1. GaPtHf [P-6m2]: r2SCAN crystallographic density D_x 14.40 g/cc, ⟨d_NN⟩ 2.661 angstrom, lattice constant a 4.354 angstrom, length of lattice vector c 3.113 angstrom, average Pt-site bond length (3 nearest neighbors) 2.514 angstrom
2. indium monoxide [I4/mmm]: HSE06 calculated minimum direct band gap 1.627 eV
3. In5AlP4As2 [P3m1], +1.6% biaxial strain in the (0001) plane: GFN1-xTB (tight binding) mean atomic volume 26.4 Å³ per atom
4. Ga3AlIn2N6 [P1]: optB88-vdW (remark: doubtful: it includes the strain energy of another functional's geometry) formation enthalpy -0.56 eV per atom
5. FeSc3O [Pm-3m]: HSE06 calculated E_g 0.00 eV
6. Mg3SSe2 [Immm], +2% biaxial strain in the (001) plane, other dimensions held: r2SCAN ⟨d_NN⟩ 2.682 angstrom, minimum distance from Se to its nearest neighbors 2.717 angstrom, distance from selenium to the furthest atom in its first coordination sphere 2.778 angstrom
7. In2Ag3Cu [P2/m]: r2SCAN ρ(300 K) 8.1 μΩ cm
8. Mg2Cd2ZnTe5 [R3m]: HISS+SOC calculated minimum direct band gap 1.963 eV
9. SrH2PbO2Cl2 [Cm]: RPA@r2SCAN formation enthalpy -1.79 eV per atom
10. aluminum tantalate [P2/c], on the lattice of AlVO4: DD-RSH-CAM calculated E_g 6.65 eV
11. GaTa2C [R-3m]: r2SCAN electronic density of states near the Fermi level (within about 0.2 eV) 0.453 states/eV per atom, ⟨v_F⟩ 5.187 10⁵ m/s, orientationally averaged unscreened plasma frequency 5.342 eV, bare in-plane plasma frequency ω_p,ab 5.437 eV, c-axis Drude plasma frequency 5.147 eV, direction-averaged ρλ 11.01 10⁻¹⁶ Ω m²
12. NbAu [P21/m]: HSE06 (remark: without LO-TO splitting) highest optical phonon frequency at Γ 247 1/cm
13. HfRuRh2B [P4/mmm]: r2SCAN crystallographic density D_x 12.03 g/cc, ⟨d_NN⟩ 2.212 angstrom, lattice constant a 4.077 angstrom, length of lattice vector c 4.122 angstrom, average Hf-site bond length (12 nearest neighbors) 2.893 angstrom
14. Heusler ZrPd2Al [Fm-3m], +2% biaxial strain in the (001) plane: HSE06 softest optical mode frequency at q = 0 (negative if unstable) 36.52 1/cm
15. tetragonal lanthanum vanadate [I41/amd]: vdW-DF-cx (remark: without LO-TO splitting) highest optical phonon frequency at Γ 867 1/cm [measured: LaVO4 (monoclinic monazite, P21/c): highest zone-centre phonon 874.1 cm⁻¹ (powder, 300 K, Raman spectroscopy)]
16. ZnBeTe2 [R3m]: r2SCAN mean atomic volume 25.6 Å³ per atom